Measurements on LaFeO3 (Pnma) find a volume of 12.14 Å³/atom (275 K, diffraction). With PBE, we obtain for orthorhombic LaFeO3 (Pnma) (remark: not the ground state) a volume of 11.9 Å³ per atom.
With SevenNet-0 (machine-learned potential), we obtain for Na3 Nb2 O9 Ta1 (Cm) (remark: doubtful) a formation energy of -2.51 eV per atom.
When NbP (I41md) is measured, the band gap is 0 eV (non-centrosymmetric tetragonal, metallic, no gap). Calculations on NbP (I41md) with PBEsol yield a computed band gap of 0.00 eV.
Calculations on BaFe2PAs (I4mm) (+3.6% uniaxial strain along [110]) with PBEsol yield a volume of 18.3 Å³ per atom.
Calculations on a sheet of As2S3 (+2% uniaxial strain in its plane, at right angles to a shortest lattice vector) with PBEsol yield a lattice constant a of 4.049 Å, a lattice constant b of 11.62 Å, a mean distance to the nearest neighbour of 2.272 Å, a height between the outermost atoms of 2.707 Å, a shortest distance from S to its first shell of neighbours of 2.260 Å and a longest distance from S to its first shell of neighbours of 2.322 Å.
Calculations on NaLiHgTe2 (P-4m2) with PBEsol yield a bulk modulus of 30 GPa.
With PBEsol, we obtain for vacancy-ordered double perovskite dicesium tin hexaiodide (remark: without LO-TO splitting) a highest zone-center phonon of 157 cm⁻¹.
With SevenNet-0 (machine-learned potential), we obtain for BaSrTa2O6 (Fm-3m) a bulk modulus of 171 GPa.
Calculations on C6 Cs2 Ir1 Li1 N6 (Fm-3m) (under biaxial strain of +2.4% in the (001) plane) with PBEsol yield a density of 3.267 g/cm³, a mean distance to the nearest neighbour of 1.615 Å, a shortest distance from C to its first shell of neighbours of 1.172 Å, a longest distance from C to its first shell of neighbours of 1.174 Å and a strain normal to the (001) plane of -1.235 %.
With r2SCAN, we obtain for K2NaCl3 (I4/mmm) (-3% biaxial strain in the (001) plane) an electron effective mass of 0.44 electron masses.
With PBEsol, we obtain for Co6 Pd1 (P-3m1) (under biaxial strain of -0.75% in the (0001) plane) a largest spin moment on one atom of 1.710 μB, an energy relative to the unstrained cell of 1.954 meV/atom and a mean in-plane stress, positive in tension of -3.819 GPa.
With r2SCAN, we obtain for Mo3IrO8 (R-3) (-2.4% biaxial strain in the (0001) plane, other dimensions held) a magnetic moment of 0.41 μB per atom.
Experiment gives NiSi (Pnma) a highest zone-centre phonon of 398 cm⁻¹ (film, Raman scattering at room temperature). Calculations on nickel monosilicide (Pmmn) (under biaxial strain of +1.2% in the (010) plane) with PBEsol (remark: without LO-TO splitting) yield a highest zone-center phonon of 400 cm⁻¹.
With PBEsol, we obtain for LuScSi2O7 (C2) (+5.4% shear strain between [010] and [001]) a computed smallest direct gap of 4.797 eV.
Calculations on BiSbSeTe2 (P21/m) (+1.6% biaxial strain in the (010) plane) with PBE+D3(BJ) (remark: without LO-TO splitting) yield a highest zone-center phonon of 170 cm⁻¹.
Measurements on unstrained In2Si2O7 (C2/m) find a volume of 11.89 Å³/atom (300 K, diffraction). Calculations on thortveitite-type indium pyrosilicate (under biaxial strain of +2% in the (001) plane) with PBE yield a volume of 12.7 Å³ per atom.
Calculations on Cu2 O4 Sn1 Zn1 (P-3m1) (8 GPa) with PBEsol yield a magnetic moment of 0.00 μB per atom.
Calculations on Ge1 Ir1 Ni1 Si1 (Pmc21) (+1.2% uniaxial deformation along [001]) with r2SCAN yield a longest distance from Ge to its first shell of neighbours of 2.788 Å and a mean transverse strain of -0.480 %.
With SCAN, we obtain for Al1 B4 Fe4 Ga1 (Cmmm) (ferromagnetically ordered) a magnetic moment of 0.60 μB per atom.
Calculations on Li8 Mn1 O6 (R-3) (2.5 GPa) with r2SCAN yield a volume of 7.8 Å³ per atom.
With MACE-MPA-0 (machine-learned potential), we obtain for Ge1 N2 Zr1 (P4/mmm) an elastic constant C44 of 17.02 GPa, a Poisson's ratio (Hill average) of 0.354, a longitudinal speed of sound in a polycrystal of 5.772 km/s, a transverse speed of sound in a polycrystal of 2.742 km/s and an elastic Debye temperature of 398.2 K.
With LDA, we obtain for rhombohedral moly disulfide (under biaxial strain of +1.5% in the (0001) plane) a lowest optical phonon at the zone centre (negative if imaginary) of 290.6 cm⁻¹.
With PET-OMAD-S (machine-learned potential), we obtain for Ga2NAs (P-4m2) (+2.25% shear strain between [100] and [001]) an energy relative to the unstrained cell of 1.911 meV/atom and a shear stress of 1.577 GPa.
With PBEsol, we obtain for magnesium silicon arsenide (Pna21) (lattice parameters set to MgSiP2 values) (remark: without LO-TO splitting) a highest zone-center phonon of 454 cm⁻¹.